First-principles data

PBE+D3 run on ErPt2 in Fd-3m finished: formation energy = -1.09 eV per atom; vs experiment: formation enthalpy -323.3 kJ/mol (powder, direct synthesis calorimetry)
vdW-DF2 run on BaFeSi4O10 in P4/ncc finished: formation energy = -2.82 eV per atom